Calculations on Zr5WZn2 (I4/mmm) (-1% biaxial strain in the (110) plane) with PBEsol yield a theoretical energy gap of 0.0 eV.
Calculations on rhombohedral In$_{2}$Ga$_{3}$AsSb$_{4}$ (No. 160) with r2SCAN yield a theoretical energy gap of 0.0 eV.
With vdW-DF-cx, we obtain for monoclinic Cd$_{3}$Y$_{4}$Fe$_{2}$ (No. 10) ((010)-layered antiferromagnetic order) a magnetic moment per atom of 0.0 μB per atom.
With PBEsol, we obtain for tetragonal NaBaAgGeS$_{4}$ (No. 82) (same cell size and shape as NaBaAgSnS$_{4}$) a Θ$_{D}$ (elastic) of 220.7 K.
With PET-OMat-S (machine-learned potential), we obtain for tetragonal MnIrCoAl (No. 129) an E$_{form}$ of -0.5 eV/atom.
With PET-MAD-S 1.6 (machine-learned potential), we obtain for orthorhombic Zr$_{4}$IrZn$_{3}$ (No. 47) (remark: doubtful: it relaxed to a cell whose proportions differ from the given one's by over 8%) a mean atomic volume of 18 Å³/atom.
Calculations on cubic PbTi$_{2}$RuO$_{6}$ (No. 225) (under 8 GPa) with r2SCAN yield a mean atomic volume of 11 Å³/atom.
Calculations on KLaZrTiO6 (F-43m) with QSGW yield a theoretical energy gap of 4.8 eV.
With PBEsol, we obtain for monoclinic BaZnGeS$_{4}$ (No. 11) a median optical transition energy E$_{med}$ of 5.808 eV.
In the lab, RuSb (Pnma) shows a volume of 18.15 Å³/atom (diffraction). Calculations on orthorhombic RuSb (No. 62) with PBEsol yield a mean atomic volume of 18 Å³/atom.
Calculations on rhombohedral Pb$_{7}$STe$_{6}$ (No. 166) with OFR2 (remark: doubtful: it includes the strain energy of another functional's geometry) yield an E$_{form}$ of -0.5 eV/atom.
Calculations on orthorhombic In$_{2}$Al$_{3}$As$_{3}$Sb$_{2}$ (No. 44) (biaxially strained by +0.5% in the (001) plane) with PBEsol yield a theoretical energy gap of 0.3 eV.
With LDA, we obtain for tetragonal NiAuCuIn (No. 93) (remark: doubtful: it includes the strain energy of another functional's geometry) an E$_{form}$ of -0.1 eV/atom.
Experimentally, NpS (Fm-3m) has an ordered moment of 0.9 μB (NaCl type, for Np). Calculations on NpS (Fm-3m) with HSE06+SOC yield a largest single-site spin moment (m$_{max}$) of 3.304 μ_B and a largest magnitude of the atomic orbital moment μ$_{L}$ of 5.058 μ_B.
With PBEsol, we obtain for tetragonal Co$_{4}$N$_{3}$ (No. 139) an average DOS within approximately ±0.2 eV of the Fermi level of 0.953 states/eV per atom.
With r2SCAN+rVV10, we obtain for triclinic C$_{18}$H$_{12}$N$_{4}$ (No. 2) (under 0.5 GPa) an electron band mass of 1.09 m_0.
With r2SCAN, we obtain for HfZrPdS6 (P1) (-2% biaxial strain in the (010) plane) an electron band mass of 0.70 m_0.
With PBEsol, we obtain for orthorhombic Ba$_{2}$IrCuAl$_{4}$ (No. 38) an E$_{form}$ of -0.4 eV/atom.
Experimentally, FePd3 (Pm-3m) has an ordered moment of 2.73 μB (Cu3Au type, for Fe, 300 K, neutron diffraction and magnetization). With LDA, we obtain for L12 FePd3 (Pm-3m) an average DOS within approximately ±0.2 eV of the Fermi level of 1.042 states/eV per atom, a mean Fermi speed of 2.529 10⁵ m/s, a spin polarization near the Fermi level of -55.15 % and a largest single-site spin moment (m$_{max}$) of 3.221 μ_B.
Calculations on orthorhombic Ga$_{4}$Al$_{3}$Sb$_{3}$As$_{4}$ (No. 44) with SevenNet-0 (machine-learned potential) yield an E$_{form}$ of -0.3 eV/atom.
With r2SCAN, we obtain for Ti6NiAl (Pm-3) a bulk modulus K of 126 GPa.
With PET-OMat-S (machine-learned potential), we obtain for trigonal Ta$_{3}$Nb$_{2}$WC$_{6}$ (No. 156) a second-order elastic constant C$_{44}$ of 211.2 GPa, a Poisson's ratio ν$_{H}$ in the Hill approximation of 0.270, a polycrystalline P-wave velocity of 6.689 km s⁻¹, a shear sound speed (polycrystalline) of 3.752 km s⁻¹ and a Θ$_{D}$ (elastic) of 556.2 K.
With MACE-MPA-0 (machine-learned potential), we obtain for orthorhombic SrV$_{10}$O$_{15}$ (No. 64) (uniaxial strain ∥ [010]: +1%) (remark: doubtful: it relaxed to a cell whose proportions differ from the given one's by over 8%) a lowest zone-centre optic mode frequency (negative when imaginary) of -197.8 cm-1.
Calculations on cubic V$_{7}$AlN$_{2}$ (No. 225) with PET-MAD-S 1.6 (machine-learned potential) yield a mean atomic volume of 12 Å³/atom.